{"compound": "GeS", "space_group": "#156", "system": "biaxial ε_∥ = +2%, (0001) plane", "method": "HSE12s", "calculated minimum direct band gap [eV]": 1.982, "lab value": "unstrained GeS (Pnma): smallest direct gap = 1.7 eV (single crystal, 20 K, photoreflectance)"}
{"compound": "BiCdLi2MgSb", "space_group": "#25", "system": "shear strain of +3.6% between the [001] and [100] directions", "method": "HSE06", "calculated minimum direct band gap [eV]": 0.869, "strain-induced change in total energy [meV atom⁻¹]": 2.903, "shear stress τ [GPa]": 1.017}
{"compound": "Au2In2SSe3", "space_group": "#6", "method": "DSH", "calculated minimum direct band gap [eV]": 3.303}
{"compound": "Se5SnSr4", "space_group": "#166", "method": "WC", "calculated minimum direct band gap [eV]": 1.440}
{"compound": "Ba4OS3", "space_group": "#12", "system": "lattice fixed to that of Ra4S3O", "method": "HSE06", "calculated minimum direct band gap [eV]": 3.227}
{"compound": "LiGeP", "space_group": "R3m", "method": "r2SCAN+D3(BJ)", "calculated minimum direct band gap [eV]": 1.780}
{"compound": "CdS2Se2Zn3", "space_group": "#6", "method": "HISS", "calculated minimum direct band gap [eV]": 2.938, "orientationally averaged effective hole mass (harmonic average) [m0]": 0.391, "G_H [GPa]": 28.78, "modulus of elasticity (Hill average) [GPa]": 75.88, "polycrystalline Poisson's ratio ν (Hill average)": 0.318, "longitudinal wave velocity of the polycrystalline aggregate [km s⁻¹]": 4.689}
{"compound": "Hf2N2O", "space_group": "#139", "method": "HSE06", "calculated minimum direct band gap [eV]": 2.915}
{"compound": "cinnabar (HgS)", "system": "biaxial ε_∥ = +2%, (0001) plane", "method": "DD-r2SCANH", "calculated minimum direct band gap [eV]": 2.569, "lab value": "unstrained HgS (hexagonal, P3121): band gap = 2.0 eV (300 K)"}
{"compound": "Ga2Te3", "space_group": "#109", "system": "biaxial ε_∥ = -1.5%, (001) plane", "method": "rev-vdW-DF2", "calculated minimum direct band gap [eV]": 1.037}
{"compound": "ILi2O6Y", "space_group": "#148", "system": "external pressure of 8 GPa", "method": "HSE06", "calculated minimum direct band gap [eV]": 5.386}
{"compound": "Ba4Bi3PZn2", "space_group": "#8", "method": "HSE06", "calculated minimum direct band gap [eV]": 0.917}
{"compound": "KMgO2Rb", "space_group": "#107", "system": "lattice fixed to that of RbKCdO2", "method": "LDA", "calculated minimum direct band gap [eV]": 0.805}
{"compound": "Ba2BrLuO3", "space_group": "#129", "method": "HSE06", "calculated minimum direct band gap [eV]": 4.880, "orientationally averaged effective hole mass (harmonic average) [m0]": 1.349}
{"compound": "AsNO", "space_group": "#24", "method": "HSE06", "calculated minimum direct band gap [eV]": 4.634}
{"compound": "CaLiRbSe2", "space_group": "#119", "method": "DD-r2SCANH", "calculated minimum direct band gap [eV]": 4.772}